{"formula": "SnF4", "sg": "I4/mmm", "xc": "AFQMC on the volume (with the RPA's size correction and r2SCAN+rVV10's curve)", "volume by AFQMC [Å³ per atom]": 12.73, "expt.": "volume 13.01 Å³/atom (diffraction)"}
{"formula": "rock-salt RbBr", "sg": "Fm-3m", "xc": "AFQMC on the volume (with the RPA's size correction and r2SCAN+rVV10's curve)", "volume by AFQMC [Å³ per atom]": 39.79, "bulk modulus by AFQMC [GPa]": 15, "expt.": "volume 40.65 Å³/atom (diffraction), bulk modulus 13 GPa (rocksalt, 293 K)"}
{"formula": "CuPN2", "sg": "P-4m2", "xc": "AFQMC on the volume (with the RPA's size correction and r2SCAN's curve)", "volume by AFQMC [Å³ per atom]": 9.56, "bulk modulus by AFQMC [GPa]": 227}
{"formula": "chalcopyrite magnesium germanium phosphide", "xc": "AFQMC on the volume (with the RPA's size correction and r2SCAN's curve)", "volume by AFQMC [Å³ per atom]": 21.84, "bulk modulus by AFQMC [GPa]": 74}
{"formula": "B4 magnesium selenide", "xc": "AFQMC on the volume (with the RPA's size correction and r2SCAN's curve)", "volume by AFQMC [Å³ per atom]": 26.03, "bulk modulus by AFQMC [GPa]": 50, "expt.": "MgSe (Fm-3m): bulk modulus 62.8 GPa (powder, energy-dispersive X-ray diffraction under pressure)"}